Simulation summary

| compound | symmetry | system | method | remark | result |
|---|---|---|---|---|---|
| Fe1 O32 Y15 | Cm | - | r²SCAN | - | density ρ 5.20 g/cm³; E_hull (compound itself excluded from the hull) 33 meV/atom; cohesive energy 6.37 eV atom⁻¹ |
| Al2 B8 Ba4 Cl3 Na1 O18 | P42nm | - | an estimate of Ce³⁺'s light (PBEsol ΔSCF and a learned potential's force constants) | - | estimated Stokes shift of the Ce³⁺ emission 0.31 eV; estimated FWHM of each of the two Ce³⁺ emission bands at 300 K 217 meV |
| Ni5Si3 | P63/mcm | - | r²SCAN | - | average energy of a set of vacancies 0.62 eV |
| Cu15Te8 | P3m1 | - | r²SCAN | - | shear modulus G 24 GPa; Young's modulus (Y) 64 GPa |
| Pd4 Ti3 | I4/mmm | - | r²SCAN | - | volume 16 Å3/atom |
| As2 Ca1 O6 | P-31m | - | r2SCAN+rVV10 | - | calculated energy band gap 4.5 eV |
| Cr1 O6 Sc3 | R-3 | - | r2SCAN+U | the magnetic order is undecided | maximum atomic magnetic moment μ_max 2.46 Bohr magnetons; saturation magnetization 0.31 T; ferromagnetic stabilization energy relative to the lowest competing magnetic order 0.0 meV per magnetic atom |
| La4AuO4I3 | Amm2 | - | r2SCAN+rVV10 | - | E_form -2.9 eV atom⁻¹ |
| Ni12 Si7 Y2 | P-6 | - | r²SCAN | - | incompressibility 178 GPa |
| Mg16 O24 Pd1 Sr7 | Fmm2 | - | PBE0 | - | magnetization M 0.0 μB/atom |
| Co1 Mo3 Nb8 O32 | P1 | - | r²SCAN | - | volume 14 Å3/atom |
| Fe2 Ho1 Si2 | I4/mmm | - | r²SCAN | - | shear modulus G 72 GPa; Young's modulus (Y) 183 GPa |
| Ga2 Ir3 La1 (10-10) | P6/mmm | - | r²SCAN | - | surface energy γ 1.9 J m-2 |
| Br5 Cs1 Hg2 | P21/m | - | r2SCAN+rVV10 | - | magnetization M 0.0 μB/atom |
| Ga2 Mg1 Sc2 | P4/mbm | - | r²SCAN | - | density ρ 4.24 g/cm³; E_hull (compound itself excluded from the hull) -8 meV/atom; cohesive energy 3.66 eV atom⁻¹; DOS(EF) 0.60 per eV per atom |
| orthorhombic ZnGeN2 (010) | - | - | G0W0@r2SCAN, with the vacuum from r2SCAN | - | electron affinity from one-shot GW 3.90 eV; E_vac − E_VBM (G0W0, lowest-energy surface) 7.35 eV |
| Nb5Si3B | P63/mcm | (21-30) surface | r²SCAN | - | work function Φ 4.5 eV |
| sphalerite ZnSe | - | neutral Se monovacancy (VSe) | r2SCAN+rVV10 | - | ΔM_tot per vacancy 0.00 Bohr magnetons |
| Mg5 O6 V1 | C2/m | - | HSE | - | maximum atomic magnetic moment μ_max 2.19 Bohr magnetons; ferromagnetic stabilization energy relative to the lowest competing magnetic order -149 meV per magnetic atom |
| O4 Sn1 Ti1 | P-421m | - | the study of doping limits (r2SCAN, against HSE06's band edges) | - | p-type doping limit relative to the valence band maximum 1.34 eV; n-type doping limit below the CBM -0.12 eV |
| Mg3WO6 | R-3 | - | r²SCAN | - | volume 11 Å3/atom |
| BaBe(AsO4)F | Cc | - | r2SCAN+rVV10 | - | calculated energy band gap 5.4 eV |
| Y4Mg3Zn | P4/mmm | - | r2SCAN+rVV10 | - | density ρ 3.92 g/cm³; E_hull (compound itself excluded from the hull) 6 meV/atom; cohesive energy 3.24 eV atom⁻¹; DOS(EF) 0.84 per eV per atom |
| Zn2C8O8N12H20BrCl3 | P1 | - | HSE06+D3 | - | calculated energy band gap 6.0 eV |